Computed values

With HSE06 hybrid DFT, we obtain for Zr2MoGe2 in P4/mbm a theoretical band gap of 0.0 eV.
Calculations on V2CSn MAX phase in P6_3/mmc with GGA-PBEsol yield a theoretical band gap of 0.0 eV.
Calculations on the (010) surface of Na2ZnPH in P21/m (9.9 Å film) with HSE12 yield an electron affinity (EA) of 1.9 eV.
Calculations on a Pt2AgB(11-20) slab in R3m (6.0 Å thin film) with GGA-PBEsol yield a surface energy σ of 1.5 J m-2.
With r2SCAN meta-GGA, we obtain for AlGaNb2O8 in P-1 a ΔH_f of -2.9 eV/atom.
With HSE06+D3(BJ), we obtain for Cd substituting for V in V2NbMoS8 in Imm2 (1 in 4) a total spin moment m_s of the cell of 2.898 Bohr magnetons and a maximum atom-resolved spin moment of 1.127 Bohr magnetons.
With HSE06 hybrid DFT, we obtain for a neutral platinum-on-rhodium antisite in La3Rh2PtSn3 in P31m (pure-element reservoirs, 27-atom supercell) (remark: doubtful: it includes the strain energy of another functional's geometry) a formation energy E_f of -0.8 eV.
Calculations on a chlorine dopant on a boron site in IrB (iridium monoboride) in P-6m2 (substitution level 1/18) with r2SCAN meta-GGA yield a substitution energy of 3.6 eV.
Calculations on a lithium dopant on a magnesium site (site 2 of 3) in Mg5Sb in Cmmm (substitution level 1/30) with HSE06 hybrid DFT (remark: doubtful: it includes the strain energy of another functional's geometry) yield a substitution energy of -0.4 eV.
Calculations on SrBiO2Br in P21/m with MACE-MPA-0 (machine-learned potential) yield a mean atomic volume of 24 Å³ per atom. Measurements on SrBiO2Br (Cmcm) find a volume of 20.88 Å³/atom (diffraction).
Calculations on a palladium dopant on a platinum site in PtIn6 in P4/mmm (substitution level 1/4) with AM05 (remark: doubtful: it includes the strain energy of another functional's geometry) yield a substitution energy of 0.1 eV.
Calculations on Sr2Ni2S5O in Amm2 with DFT-LDA yield a DOS near E_F (about ±0.4 eV) of 0.533 states/eV per atom.
Calculations on an arsenic dopant on an oxygen site (site 2 of 3) in double perovskite calcium orthotellurate (substitution level 1/24) with r2SCAN+D4 (remark: doubtful: it includes the strain energy of another functional's geometry) yield a substitution energy of 7.2 eV.
Calculations on AuInBi in C2/m with GGA-PBEsol yield a mean atomic volume of 26 Å³ per atom.
Calculations on Cu substituting for Ag in AgAlS2 in R-3m (25% Cu) with DFT-LDA yield a theoretical largest energy gap near the Fermi level of 1.543 eV and a theoretical electronic gap between occupied and empty levels of 1.543 eV. When undoped AgAlS2 (chalcopyrite, I-42d) is measured, the band gap is 3.13 eV.
Calculations on an ordered GeS0.5Te0.5(11-20) slab in R3m (4.0 Å thin film) with revTPSS yield an ionization potential of 4.9 eV.
With HSE06 hybrid DFT, we obtain for FeCo7Ni2 in P3m1 a ΔH_f of -0.1 eV/atom.
With r2SCAN meta-GGA, we obtain for a molybdenum dopant on a tungsten site in Sc2W2C3 in P-1 (substitution level 1/10) a unit-cell parameter a of 3.185 Å, a b-axis length of 5.454 Å, a cell length c of 5.708 Å, an average bond length at the dopant site (4 nearest neighbors) of 2.104 Å and a volume change per atom of 0.053 %.
Calculations on V6CrOs4Ru in Imm2 with GGA-PBEsol yield a mean atomic volume of 13 Å³ per atom.
With optB88-vdW, we obtain for a tin dopant on a silicon site in Pt3Si in Pnma (substitution level 1/8) a DOS near E_F (about ±0.4 eV) of 0.323 states/eV per atom.
With AM05, we obtain for a CaZr4Zn5(101) slab in P4/mmm (6.6 Å thin film) a work function Φ of 2.9 eV.
Calculations on CoPd8 in I4/mmm with MACE-MPA-0 (machine-learned potential) yield a bulk modulus B of 153 GPa.
Calculations on a manganese dopant on a magnesium site in pyrite-type magnesium peroxide (substitution level 1/16) with r2SCAN+rVV10 yield a total spin moment m_s of the cell of 5 Bohr magnetons and a maximum atom-resolved spin moment of 4.324 Bohr magnetons.
With GGA-PBEsol, we obtain for HfNbNiSi2 in C2/m a Debye temperature from elastic constants of 467.8 K.
With rev-vdW-DF2, we obtain for a phosphorus dopant on an antimony site (next to 4 Al) in GaAl4As2Sb3 in Cm (substitution level 1/18) a theoretical largest energy gap near the Fermi level of 0.843 eV and a theoretical electronic gap between occupied and empty levels of 0.843 eV.
With HSE06 hybrid DFT, we obtain for Ti3Ta4SiC4 in P3m1 a DOS near E_F (about ±0.4 eV) of 0.379 states/eV per atom.
With MVS, we obtain for Fe3C (iron carbide) in Pnma a total magnetic moment per atom of 1.7 μB per atom. Measurements on it find a saturation moment per atom of 1.2 μB (cementite, 291 K, average per Fe atom at 18 C).
Calculations on a (010) thin film of RbCo3O6 (ca. 13 Å thick, in the ordered crystal's own setting, outermost Co sites occupied by Ir) with GGA-PBEsol yield a mean distance to the closest neighbouring atom of 1.957 Å, a geometric thickness (center to center of the outermost atoms) of 11.29 Å and a substituent–host NN distance in the slab of 1.888 Å.
Calculations on a neutral O vacancy (site 1 of 2) in Ca2ZnO3 in Immm (30-atom cell) with DSH yield a theoretical largest energy gap near the Fermi level of 2.767 eV and a theoretical electronic gap between occupied and empty levels of 2.462 eV.
With GGA-PBEsol, we obtain for a (11-20) film of CoCuSn4 (about 9 Å thick ({110} on the underlying cubic axes), with Ag for the outermost Sn) a mean distance to the closest neighbouring atom of 2.581 Å, a geometric thickness (center to center of the outermost atoms) of 6.393 Å and a substituent–host NN distance in the slab of 2.587 Å.
Calculations on a neutral scandium-on-potassium antisite in KScSeTe in R3m (pure-element reservoirs, 28-atom supercell) with HSE06 hybrid DFT (remark: doubtful: it includes the strain energy of another functional's geometry) yield a formation energy E_f of 2.0 eV.
Calculations on a Pd2B(010) slab in Pnnm (7.6 Å thin film) with HSEsol yield a work function Φ of 4.6 eV.